optB88-vdW gives TaSe2 in R-3m (+2% biaxial strain in the (0001) plane) a lowest optical phonon at the zone centre (negative if imaginary) of 135.2 cm⁻¹.

DFT (r2SCAN) gives Ba2ZnO2Br2 in C2/m (constrained to the Sr2ZnO2Br2 lattice) a static dielectric constant of 8.7.

WC predicts that NbCuNi6 in Cmmm (pressure: 2 GPa) has a density of states within about 0.2 eV of the Fermi level of 1.067 states/eV per atom.

HISS predicts that PbSnSTe in C2/m (remark: doubtful) has a hole mass (harmonic mean over directions) of 0.094 m_e.

DFT (PBEsol) gives Ba2Sb2Se5 in P2_1/c a formation energy of -1.04 eV per atom.

DFT (r2SCAN) predicts that Cs2Al2P2S in C2/m (biaxially strained by -1% in the (001) plane) has an energy relative to the unstrained cell of 1.509 meV/atom and a mean in-plane stress, positive in tension of -0.878 GPa.

r2SCAN0 predicts that KTlS in P3m1 (constrained to the RbTlS lattice) has a calculated band gap of 3.04 eV.

DFT (r2SCAN) predicts that AlIn5N6 in R3 has a density of 6.487 g/cm³, a mean distance to the nearest neighbour of 2.043 Å, a lattice constant a of 6.014 Å, a lattice constant c of 16.80 Å and a mean distance from the In site to its 4 nearest neighbours of 2.163 Å.

DFT (PBEsol) predicts that CaTiF6 in R-3 (remark: without LO-TO splitting) has a highest zone-center phonon frequency of 641 cm⁻¹.

AM05 gives Cs3Ag2I in P4/mmm a volume of 45.1 Å³ per atom.

DFT (PBEsol) predicts that Pb2HgSn3Se6 in C2/m (-3% strain applied along the [010] axis) has a volume of 26.2 Å³ per atom.

MS2 predicts that PbAl2O4 (lead aluminate) in P6_322 has a formation energy of -2.57 eV per atom.

DFT (PBEsol) gives BaHfP2O8 in P-3m1 (+0.75% biaxial strain in the (0001) plane) a lowest optical phonon at the zone centre (negative if imaginary) of 30.66 cm⁻¹, a mean electronic relative permittivity of 3.079, a long-wavelength refractive index (mean over directions) of 1.755 and a birefringence (extraordinary less ordinary index) of -0.013.

DFT (LDA) predicts that In3Ga4P6As in R3m (on the lattice of In3Al4P6As) has a calculated band gap of 0.42 eV.

DFT (PBEsol) predicts that In3Al2P5 in R3m has an elastic constant C13 of 41.70 GPa, an elastic constant C33 of 141.3 GPa, an elastic constant C44 of 31.86 GPa, a Poisson's ratio (Hill average) of 0.288, a Vickers hardness (empirical estimate) of 5.509 GPa and a longitudinal speed of sound in a polycrystal of 5.578 km/s.

rev-vdW-DF2 predicts that Ti2Sn in I4/mmm has a volume of 18.6 Å³ per atom. In experiments on Ti2Sn (P63/mmc), the volume is 17.81 Å³/atom (diffraction).